crystal  space group  experiment  theory  cell volume per atom [A^3/atom]
monoclinic Li2LaO2(OH)  P21/m  -  HSE06 hybrid DFT  12.5
Li2In2GeSe6  Cc  volume 25.68 Å³/atom (296 K, diffraction)  r2SCAN+rVV10  25.8